Computed values

Q: What does DFT (r2SCAN) give for rhombohedral intermetallic Au3AgSn3(0001) surface in R-3, #148 (11.5 Å film)?
A: The calculated band gap is 0.00 eV.

Task: estimate the HISS result for a (010) film of calcium aluminum silicide Ca2AlSi (about 11 Å thick (on the ordered crystal's own axes), with Li for the outermost Ca).
Answer: calculated band gap 0.00 eV

Task: estimate the hybrid DFT (HSE06) result for monoclinic ordered Mg0.4Cd0.6Se0.4Te0.6 in Cm, #8.
Answer: calculated band gap 1.90 eV

Task: estimate the PBEsol+DMFT result for orthorhombic intermetallic NbSn(0 0 1) surface in Cmcm, #63 (11.1 Å film).
Answer: calculated band gap 0.00 eV

Q: What does HSE12s give for trigonal intermetallic MgLaNi2Ga2 in P-3m1, #164?
A: The calculated band gap is 0.00 eV.

Q: What does HISS give for tetragonal sodium strontium cobalt oxide Na2SrCoO4(1 0 0) surface in I-4, #82 (8.5 Å film)?
A: The calculated band gap is 2.87 eV.

Q: What does vdW-DF2 give for orthorhombic intermetallic MnNi5 in Cmmm, #65?
A: The calculated band gap is 0.00 eV.

Q: What does HISS give for the (001) surface of CaIrGa4 in Pmma (13.8 Å film)?
A: The calculated band gap is 0.00 eV.

Q: What does hybrid DFT (HSE06) give for trigonal intermetallic Sc3AgIn2(10-10) surface in P-3m1, #164 (8.5 Å film)?
A: The calculated band gap is 0.00 eV.

Task: estimate the HSEsol+SOC result for tetragonal intermetallic RuPt2Ni2Al5 in P4mm, #99.
Answer: calculated band gap 0.00 eV

Measurements on bulk TiTe2 (P-3m1) find a band gap of 0 eV (metallic, no gap).
Task: estimate the HSE06+D3(BJ) result for a sheet of TiTe2 in R-3m (1 layer).
Answer: calculated band gap 0.00 eV

Q: What does hybrid DFT (HSE06) give for trigonal magnesium yttrium platinum silicide MgYPt2Si2(11-20) surface in P-3m1, #164 (8.4 Å film)?
A: The calculated band gap is 0.00 eV.

Task: estimate the hybrid DFT (HSE06) result for rhombohedral ordered Cd0.8Hg0.2Se0.4Te0.6(0 1 0) surface in R3m, #160 (9.0 Å film).
Answer: calculated band gap 1.92 eV

Task: estimate the DFT (PBEsol) result for a (010) film of hafnium gold nitride HfAuN (about 10 Å thick (on the ordered crystal's own axes)).
Answer: calculated band gap 0.00 eV

Q: What does optB88-vdW give for rhombohedral CaZnSbH in R-3m, #166?
A: The calculated band gap is 0.73 eV.

Task: estimate the DFT (LDA) result for tetragonal HfZrN2O in I4mm, #107.
Answer: calculated band gap 1.63 eV

Measurements on HfO2 (phase not stated) find a band gap of 5.6 eV (approximate, gate dielectric).
Q: What does WC give for t-hafnium oxide?
A: The calculated band gap is 4.55 eV.

When bulk PbO2 (β, P42/mnm) is measured, the optical gap is 1.7 eV.
Q: What does DFT (PBEsol) give for the (1 1 0) facet of monoclinic PbO2 (lead dioxide) in C2/m, #12 (8.8 Å film)?
A: The calculated band gap is 0.37 eV.

Q: What does r2SCAN+SOC give for orthorhombic intermetallic V3Ru in Cmcm, #63?
A: The calculated band gap is 0.00 eV.

Q: What does HISS give for a (101) film of intermetallic Ta5W4Zn (about 13 Å thick ({510} on the underlying cubic axes), with Nb for the outermost Ta)?
A: The calculated band gap is 0.00 eV.

When KTaO3 (Pm-3m) is measured, the band gap is 3.5 eV (n-type).
Task: estimate the hybrid DFT (HSE06) result for the (11-20) surface of KTaO3 in R-3 (8.1 Å film).
Answer: calculated band gap 5.86 eV

Q: What does PBEsol+D3(BJ) give for orthorhombic ordered Mg0.5Zn0.5Te(0 1 0) surface in Pna2_1, #33 (13.3 Å film)?
A: The calculated band gap is 2.45 eV.

Task: estimate the SCAN+rVV10 result for monoclinic intermetallic Rh3Sn4 in C2/m, #12.
Answer: calculated band gap 0.00 eV

Task: estimate the HISS result for the (100) surface of ZrPd6Au2 in C2/m (16.8 Å film).
Answer: calculated band gap 0.00 eV